Calculated properties

Within DFT-r2SCAN, UAl3C3 (space group P6_3/mmc, #194) (remark: the magnetic order is undecided) is found to have a largest atomic moment of 1.94 μB, a magnetisation of 0.00 T, a size of the spin polarisation at Fermi level of 0.0 % and a lead of parallel spins over the best other order of -1 meV per magnetic atom.
Within DFT-r2SCAN, LiRhPtGa (space group F-43m, #216) is found to have a volume of 13 Å³/atom.
Within DFT-PBE, Ti2OS (space group P6_3/mmc, #194) is found to have a density of 4.90 g/cm³, a cohesive energy of 6.03 eV/atom and a states at Fermi level of 0.24 per eV per atom.
Li9Mn2P4H (space group I4/m) was studied in r2SCAN+rVV10, where its largest atomic moment equals 3.96 μB, its magnetisation equals 0.00 T and its lead of parallel spins over the best other order equals -279 meV per magnetic atom.
h-samarium manganite was studied in DFT-HSE06 (remark: 4f moments left out), where its magnetic moment equals 0.3 μB/atom.
Within r2SCAN+U, Lu2CoIrO6 (space group P21/c) is found to have a volume of 11 Å³/atom.
Within DFT-r2SCAN, Cr3GaN (space group P-4m2, #115) is found to have a magnetic moment of 0.0 μB/atom.
TaTeSe (space group C2/m, #12) was studied in r2SCAN+D4, where its magnetic moment equals 0.0 μB/atom.
Within DFT-r2SCAN, Li3OsO4 (space group P2/c, #13) is found to have a formation energy of -1.8 eV/atom.
Mn2FeCrO6 (space group Ibca, #73) was studied in r2SCAN+U, where its volume equals 10 Å³/atom.
V5S4 (space group I4/m) was studied in PBEsol+DMFT at 600 K with a fixed double counting, where its magnetic ions' share of the states at the poorer edge of the gap by DMFT, taken as 0 if there is no gap or a wide band sets it equals 0.0 %.
Within DFT-r2SCAN, Li2Mn3CrO8 (space group C2/m, #12) is found to have a largest atomic moment of 3.26 μB, a magnetisation of 0.59 T and a lead of parallel spins over the best other order of -24 meV per magnetic atom.
Li2VN2 (space group Ibam, #72) was studied in DFT-r2SCAN, where its calculated band gap equals 0.0 eV.
Sc3CoPd2Al3 (space group P-62m, #189) was studied in DFT-r2SCAN, where its largest atomic moment equals 1.08 μB, its magnetisation equals 0.09 T, its size of the spin polarisation at Fermi level equals 12 % and its lead of parallel spins over the best other order equals 13 meV per magnetic atom.
Cs2CoO3 (space group Cmcm, #63) was studied in DFT-HSE06, where its largest atomic moment equals 2.96 μB, its magnetisation equals 0.00 T and its lead of parallel spins over the best other order equals -236 meV per magnetic atom.
Within DFT-PBE, TiFeAl (space group Cmcm) is found to have a volume of 14 Å³/atom.
Within DFT-r2SCAN, FePd3 (space group Pmmn) is found to have a volume of 14 Å³/atom.
Within DFT-HSE06, SrP (space group P-62m, #189) is found to have a calculated least direct gap of 1.86 eV.
Lu2Re2Al (space group Cmmm, #65) was studied in DFT-r2SCAN, where its volume equals 20 Å³/atom.
Within r2SCAN+rVV10, CsKGeI6 (space group I-4, #82) is found to have a volume of 40 Å³/atom.
Experimentally, CdTe (F-43m) has a density of 5.86 g/cm³ (300 K). CdTe (cadmium telluride) (space group I4_1md, #109) was studied in r2SCAN+D4, where its density equals 7.07 g/cm³ and its states at Fermi level equals 0.491 per eV per atom.
When Gd2S3 (Pnma) is measured, the volume is 22.06 Å³/atom (293 K, diffraction). Within r2SCAN+rVV10, Gd2S3 (gadolinium sesquisulfide) (space group Pnma, #62) is found to have a volume of 22 Å³/atom.
Within DFT-r2SCAN, BaFe(CO3)2 (space group R-3, #148) is found to have a density of 4.17 g/cm³, an energy above competing phases of 28 meV/atom and a cohesive energy of 5.82 eV/atom.
Experiment gives Pb5As3O9Cl (P63/m) a volume of 18.03 Å³/atom (298 K, diffraction). Within r2SCAN+rVV10, Pb5As3O9Cl (space group P63/m) is found to have a volume of 18 Å³/atom.